* rhombohedral aluminum carbide, neutral Cu in an interstitial position (Cu_{i}), 28-atom supercell, C-rich conditions: DFT (PBE) E_form 3.14 eV
* Mo3WS4Te4, sheet: PET-MAD-S 1.6 (machine-learned potential) (remark: doubtful: the cell and its end members may not have kept one structure) mixing energy relative to isostructural WSTe and MoSTe sheets 2.288 meV atom⁻¹
* FeCo2, (0001)-oriented film, t_film ≈ 12 Å, surface ∥ parent {111}_cubic: DFT (PBE) net magnetization 1.94 Bohr magnetons per atom
* o-hafnium oxide (Pca2_1), (100) surface plane, 5.3-Å-thick slab: HSE06@PBE ionisation energy 8.51 eV
* IrRh3As4I4, isolated sheet: DFT (PBE) (remark: doubtful) electronic DOS in a window of about ±0.4 eV centered on the Fermi energy 0.598 states/eV per atom
* Na2Ti3Cl8 (R3m), neutral Na monovacancy (VNa) (site 1 of 2), 26 atoms/cell: DFT (PBEsol) (remark: doubtful: two programs disagree under PBEsol) net spin magnetic moment per cell 1.008 μB
* In3GaSe3S (P3m1), C substituting for Ga (CGa), 1 out of 4: HSE06 hybrid DFT (remark: doubtful) net spin magnetic moment per cell 0.500 μB, maximum local spin moment 0.039 μB
* La5YTa2O14 (C2/m): DFT (PBEsol) hole eff. mass (directional harmonic avg.) 2.176 m_e
* Sb2Te3 (antimony telluride) (R-3m), isolated sheet, 1 layer thick: HSE06 hybrid DFT theoretical bandgap 1.06 eV; vs observed: bulk Sb2Te3 (tetradymite, R-3m): band gap 0.3 eV (298 K)
* Mg10InAs (Amm2): DFT (PBEsol) cell parameter a 10.20 Å, cell parameter along the b axis 3.240 Å, cell parameter along the c axis 15.82 Å
* AlIn5As4Sb2 (C222): DFT (PBEsol) formation energy -0.17 eV/atom
* Ga3As2Sb (Imm2): DFT (PBE) formation energy -0.27 eV/atom
* InP (indium phosphide), (110)-oriented film, thickness ≈ 12 Å, As substituted for the outermost P: DFT (PBE) electron affinity χ 3.85 eV
* rhombohedral germanium selenide (R3m), (11-20) surface plane, 21.5-Å-thick slab: HSE06@PBE electron affinity χ 4.10 eV; vs observed: GeSe (Pnma): electron affinity 4.27 eV (ionisation energy less the band gap)
* Mg5Au (R32), Pt substituting for Au, 1 in 4: WC (remark: doubtful) electronic DOS in a window of about ±0.4 eV centered on the Fermi energy 0.348 states/eV per atom
* RbBr (rubidium bromide) (P4/mmm), +1% biaxial strain in the (001) plane: PBE0@PBE theoretical maximum gap around the Fermi energy 6.329 eV, theoretical gap between the highest occupied and lowest unoccupied levels 6.329 eV; vs observed: unstrained RbBr (rocksalt, Fm-3m): band gap 7.4 eV